First-principles data

monoclinic F10Hg4Ni (C2/m, no. 12) | r²SCAN+U shifted to the HSE06 gap | refractive index at 589 nm (along b): 1.78 | refractive index at 589 nm (at 36° from a): 1.81 | refractive index at 589 nm (at 47° from c): 1.83
CaRh2Al2 (P4/mbm) | r2SCAN | width of hyperbolic range: 0.00 eV | mean interband ε2 from 800 to 2500 nm: 21
trigonal Ba2CoO6Pt (P-3m1, no. 164) | HSE06 | calculated band gap: 2.44 eV
Au2ZrTe3 (C2/m) | HSE06 | calculated band gap: 0.73 eV
tetragonal germanium monosulfide (P42/mnm, no. 136) | HSE06 | calculated least direct gap: 0.44 eV | calculated band gap with spin-orbit coupling: 0.43 eV | calculated least direct gap with spin-orbit coupling: 0.43 eV; vs experiment: GeS (Pnma): smallest direct gap 1.6 eV (single crystal, room-temperature absorption), band gap 1.65 eV
V2Pd8Sn (C2/m) | r2SCAN | mean Bader basin volume (V): 10.3 Å³ | mean Bader basin volume (Pd): 16.3 Å³ | mean Bader basin volume (Sn): 15.6 Å³
rhombohedral Al3Ga6Zn2 (R-3m, no. 166) | r2SCAN | reflectance (450 nm): 90 % | reflectance (550 nm): 90 % | reflectance (633 nm): 91 % | reflectance (650 nm): 91 %
hexagonal Hf6Sn2Zn (P-62m, no. 189) | r2SCAN | absorption of a small sphere in water (400 to 700 nm): 16 μm²/μm³ | absorption of a small sphere in water (700 to 1350 nm): 5.1 μm²/μm³
monoclinic Be2Cl6KRb (C2/c, no. 15) | r²SCAN+rVV10 | distance to the next valence band: 0.00 eV
monoclinic Cl6GdNp (C2, no. 5) | r²SCAN+rVV10 | electrons per atom (filled shells, Cl 3p): 5.4 | band centre from the valence band top (filled shells, Cl 3p): -3.72 eV
tetragonal CuPtW (P4/nmm, no. 129) | r2SCAN | elastic constant (C11): 458 GPa | elastic constant (C12): 134 GPa | elastic constant (C13): 178 GPa | elastic constant (C33): 304 GPa | elastic constant (C44): 107 GPa | elastic constant (C66): 55.6 GPa
tetragonal Ca2Ge3Zn5 (P-4m2, no. 115) | r2SCAN | reflectance (450 nm): 64 % | reflectance (550 nm): 57 % | reflectance (633 nm): 62 % | reflectance (650 nm): 62 %